Calculated properties

CaCuO2 [P4/mmm], neutral Li interstitial, 32-atom cell by SOGGA11 → D(E) averaged from about 0.4 eV below to about 0.4 eV above E_F 0.172 states/eV per atom
TiTaO4 [P2/c, No. 13] by PBEsol → D(E) averaged from about 0.4 eV below to about 0.4 eV above E_F 0.449 states/eV per atom, near-E_F spin polarization 56.50 %, highest spin moment of any atom 0.618 μB
La6Al2O [Fm-3m, No. 225], neutral antisite La on the Al sublattice (LaAl), periodic cell with 36 atoms by r2SCAN+SOC → D(E) averaged from about 0.4 eV below to about 0.4 eV above E_F 1.090 states/eV per atom
Y3Pt4Ge4 [C2/m, No. 12], neutral Pt-site vacancy (VPt), periodic cell with 33 atoms by r2SCAN → D(E) averaged from about 0.4 eV below to about 0.4 eV above E_F 0.392 states/eV per atom
Ca2Cu3ZnGa4 [P-4m2, No. 115], neutral antisite Zn on the Ga sublattice (ZnGa) (site 1 of 3), periodic cell with 30 atoms by r2SCAN+D3(BJ) → D(E) averaged from about 0.4 eV below to about 0.4 eV above E_F 0.388 states/eV per atom
Sc3Pt2Zn9 [C2/m, No. 12], neutral Sc-site vacancy (VSc) (next to 4 Pt and 12 Zn), periodic cell with 28 atoms by r2SCAN → D(E) averaged from about 0.4 eV below to about 0.4 eV above E_F 0.462 states/eV per atom
rock-salt LuS [Fm-3m], Cl substituting for S, 12.5% Cl by HSE06 (remark: doubtful: the k-mesh, or the interpolation on it, may be too coarse) → D(E) averaged from about 0.4 eV below to about 0.4 eV above E_F 0.357 states/eV per atom
Sr6Ru3O14 [P3, No. 143] by v2-sregTM (remark: not the ground state) → D(E) averaged from about 0.4 eV below to about 0.4 eV above E_F 0.265 states/eV per atom, near-E_F spin polarization -75.64 %, highest spin moment of any atom 1.891 μB
V2Te [P4/nmm], I substituting for Te, 1 in 8 by r2SCAN → D(E) averaged from about 0.4 eV below to about 0.4 eV above E_F 0.784 states/eV per atom
C14 Laves phase TaCo2, Ga dopant on a Co site (GaCo) (site 2 of 2), Ga doping level: 12.5% by r2SCAN → D(E) averaged from about 0.4 eV below to about 0.4 eV above E_F 1.061 states/eV per atom, near-E_F spin polarization -17.51 %, total spin moment m_s of the cell 12.48 μB, highest spin moment of any atom 1.748 μB
CaPd2P2 [P2/m, No. 10], neutral Ca-site vacancy (VCa), periodic cell with 30 atoms by optB88-vdW → D(E) averaged from about 0.4 eV below to about 0.4 eV above E_F 0.396 states/eV per atom
Zr2NiPt [Pmc21, No. 26] by HSE06 → D(E) averaged from about 0.4 eV below to about 0.4 eV above E_F 0.572 states/eV per atom
La2RhGe [Amm2, No. 38], neutral Rh self-interstitial (Rh_i), periodic cell with 24 atoms by HSE06 → D(E) averaged from about 0.4 eV below to about 0.4 eV above E_F 0.552 states/eV per atom
MgLa2Si2 [P4/mbm], neutral Mg vacancy, 30-atom cell by r2SCAN → D(E) averaged from about 0.4 eV below to about 0.4 eV above E_F 0.447 states/eV per atom
TiTaSn4 [I4/mcm, No. 140], neutral Ta-site vacancy (VTa), periodic cell with 24 atoms by r2SCAN → D(E) averaged from about 0.4 eV below to about 0.4 eV above E_F 0.592 states/eV per atom
SrCu7O12 [Im-3, No. 204], neutral O-site vacancy (VO), periodic cell with 40 atoms by HSEsol → D(E) averaged from about 0.4 eV below to about 0.4 eV above E_F 0.249 states/eV per atom
SrAg3Ga2 [C2/m, No. 12] by mTASK → D(E) averaged from about 0.4 eV below to about 0.4 eV above E_F 0.373 states/eV per atom
Ag3Al5 [P4mm, No. 99], neutral antisite Al on the Ag sublattice (AlAg) (site 2 of 3), periodic cell with 32 atoms by PBEsol → D(E) averaged from about 0.4 eV below to about 0.4 eV above E_F 0.334 states/eV per atom
CaPt2ZnSi [P4/nmm, No. 129], neutral Si-site vacancy (VSi), periodic cell with 30 atoms by optB88-vdW → D(E) averaged from about 0.4 eV below to about 0.4 eV above E_F 0.437 states/eV per atom
Hf3VC4 [Pm-3m, No. 221], neutral C-site vacancy (v_C) (next to 6 Hf), periodic cell with 32 atoms by HSE06 → D(E) averaged from about 0.4 eV below to about 0.4 eV above E_F 0.293 states/eV per atom
Ti4MoAl3 [Cm], neutral Ti-on-Al antisite (next to 3 Al, 2 Mo and 7 Ti), 32-atom cell by PBEsol → D(E) averaged from about 0.4 eV below to about 0.4 eV above E_F 0.903 states/eV per atom
TaWS4 [Pmmn], neutral Ta-on-W antisite, 24-atom cell by rVV10 → D(E) averaged from about 0.4 eV below to about 0.4 eV above E_F 0.516 states/eV per atom
Ti3VC2 [P63/mmc, No. 194] by HSE06 (remark: doubtful: the cell's symmetry or starting geometry may have kept it from a lower structure) → D(E) averaged from about 0.4 eV below to about 0.4 eV above E_F 0.491 states/eV per atom
CaAlSi [I41md], Ge substituting for Si, 1 in 10 by HSE12 → D(E) averaged from about 0.4 eV below to about 0.4 eV above E_F 0.258 states/eV per atom
Ti4GeN3 [P63/mmc, No. 194], Sn dopant on a Ge site (SnGe), Sn doping level: 25% by HISS → D(E) averaged from about 0.4 eV below to about 0.4 eV above E_F 0.355 states/eV per atom
ScRh2Si [I4/mmm, No. 139], neutral antisite Rh on the Si sublattice (RhSi), periodic cell with 32 atoms by r2SCAN → D(E) averaged from about 0.4 eV below to about 0.4 eV above E_F 0.304 states/eV per atom
PtGe2 [Pnnm, No. 58] by PBEsol → D(E) averaged from about 0.4 eV below to about 0.4 eV above E_F 0.377 states/eV per atom
Nb6PtAl [Pm-3, No. 200], Ge dopant on an Al site (GeAl), 1/4 substitution by PBEsol → D(E) averaged from about 0.4 eV below to about 0.4 eV above E_F 1.153 states/eV per atom
Zr2TiMo3N6 [P312], O substituting for N, 1 in 18 by r2SCAN (remark: doubtful: the cells may differ in a second way, such as a distortion that only some of them made, so their differences needn't come from the stated change) → D(E) averaged from about 0.4 eV below to about 0.4 eV above E_F 0.314 states/eV per atom
Heusler NbCo2Al [Fm-3m, No. 225] by LAK → D(E) averaged from about 0.4 eV below to about 0.4 eV above E_F 0.241 states/eV per atom, near-E_F spin polarization 84.59 %, highest spin moment of any atom 1.284 μB; vs expt.: ordered moment 0.67 μB (for Co)
Ag3SiTe4 [I-42m, No. 121], Ga dopant on a Si site (GaSi), 1/5 substitution by r2SCAN+SOC → D(E) averaged from about 0.4 eV below to about 0.4 eV above E_F 0.471 states/eV per atom
Ag4Cu5 [Cm, No. 8] by HSE06 → D(E) averaged from about 0.4 eV below to about 0.4 eV above E_F 0.243 states/eV per atom